Calculated properties

Formula; Space group; System; Theory; Remark; Result; lab value
TiZr₂C₂; C2/m, #12; V_{Zr}⁰ defect (5-fold site), 30-atom cell; HSE; -; electronic density of states near the Fermi level (within about 0.4 eV) 0.397 states/eV per atom; -
rock-salt magnesium selenide; Fm-3m, #225; Ti_{Mg} defect, 1 in 16; r²SCAN; -; "cell spin magnetic moment 1.999 Bohr magnetons; largest atomic spin magnetic moment 1.563 Bohr magnetons"; -
nickel (311) surface; -; 11.5 Å film; r²SCAN; -; "electronic density of states near the Fermi level (within about 0.2 eV) 1.172 states/eV per atom; spin polarisation in the vicinity of the Fermi level -76.66 %; largest atomic spin magnetic moment 0.862 Bohr magnetons"; -
Li2CuAgO4; Pmm2; -; SevenNet-l3i5 (machine-learned potential); doubtful: the cell and its end members may not have kept one structure; E_mix (ref. Cu₃AgO₄ and Li₃AgO₄, both Pmmm) -52.30 meV atom⁻¹; -
CuAgPt₂Sc₄; R-3m, #166; V_{Cu}⁰ defect, 32-atom cell; r²SCAN; -; "average displacement of first-nearest-neighbor atoms away from the defect site -0.030 angstrom; largest atomic shift in the host crystal 0.052 angstrom"; -
HgCd₂S₂Se; Cmc2₁, #36; -; GGA-PBEsol; -; "hole eff. mass (directional harmonic avg.) 0.139 m₀; G_Hill 15.92 GPa; Young's modulus (Voigt–Reuss–Hill average) 43.75 GPa; isotropic Poisson ratio (VRH) 0.374; longitudinal wave speed cL in a polycrystal 3.622 km s⁻¹; transverse sound velocity vt of the polycrystalline aggregate 1.627 km s⁻¹"; -
alpha-copper(II) orthovanadate; -; Br_{O} defect (site 2 of 4), 1 in 16; HSE; doubtful; calculated width of the largest electronic gap close to EF 1.585 eV; undoped Cu3V2O8 (P-1): band gap 2.18 eV (powder, diffuse reflectance)
Cu2ZnSiSe4; Pmn21; B substituting for Zn, 1 in 4; HSE; doubtful: it includes the strain energy of another functional's geometry; substitution energy 3.76 eV; -
1T-platinum diselenide; P-3m1, #164; B_{Pt} defect, 1 in 9; rev-vdW-DF2; -; electronic density of states near the Fermi level (within about 0.4 eV) 0.256 states/eV per atom; -
MnNb₃Se₆; P6₃22, #182; I_{Se} defect, 1 in 24; r2SCAN+rVV10; -; "electronic density of states near the Fermi level (within about 0.4 eV) 0.335 states/eV per atom; spin polarisation in the vicinity of the Fermi level 37.25 %; cell spin magnetic moment 18.1 Bohr magnetons; largest atomic spin magnetic moment 4.345 Bohr magnetons"; -
Mg2LaPd; Cmcm; (110) surface, 11.9 Å film; HSE; -; workfunction 3.51 eV; -
Cs2HgClBr3; Immm; (100) surface, 13.6 Å film; r²SCAN; -; CBM depth below vacuum 4.12 eV; -
orthorhombic lanthanum titanium trioxide; -; -; GGA-PBEsol; -; electronic density of states near the Fermi level (within about 0.4 eV) 0.464 states/eV per atom; -
Sb4Se3Te3; -; Sn substituting for Sb (site 1 of 4) in a sheet, 12.5% Sn; r²SCAN; doubtful; workfunction 5.16 eV; -
CoZr₄; Ibam, #72; -; GGA-PBEsol; -; "electronic density of states near the Fermi level (within about 0.2 eV) 1.416 states/eV per atom; G_Hill 18.85 GPa; Young's modulus (Voigt–Reuss–Hill average) 53.34 GPa; isotropic Poisson ratio (VRH) 0.415; longitudinal wave speed cL in a polycrystal 4.268 km s⁻¹; transverse sound velocity vt of the polycrystalline aggregate 1.628 km s⁻¹"; -
In₂AsSb (100) surface; P4/nmm, #129; 11.3 Å film; GGA-PBEsol; -; "⟨dNN⟩ 2.795 angstrom; geometric slab thickness excluding atomic radii 9.118 angstrom; min. internuclear distance 2.658 angstrom"; -